First-principles data

PBEsol predicts that B20 MnSi (P213) (-2.25% biaxial strain in the (001) plane, other dimensions held) has a total magnetic moment per atom of 0.4 μ_B/atom. Experimentally, unstrained MnSi (cubic B20, P213) has a saturation moment per atom of 0.2 μB (single crystal, SQUID magnetometry).